Simulation summary

According to hybrid DFT (HSE06), the cesium palladium carbide Cs₂PdC₂ in P3̄m1 has a theoretical lowest direct bandgap of 2.560 eV. Experiment gives bulk Sb2SeTe2 (alloy, R-3m) a band gap of 0.42 eV (98 K, FTIR). According to PBE+D4, a freestanding sheet of Sb₂SeTe₂ in R3̄m (3L) has a theoretical lowest direct bandgap of 0.337 eV. According to HSE06@PBE, Mg₂PBr in R3m has a theoretical lowest direct bandgap of 1.200 eV. Measurements on Na3Sb (P63/mmc) find a band gap of 1.1 eV (hexagonal, Na3As type, n-type). At the hybrid DFT (HSE06) level, hexagonal Na₃Sb shows a theoretical lowest direct bandgap of 1.083 eV.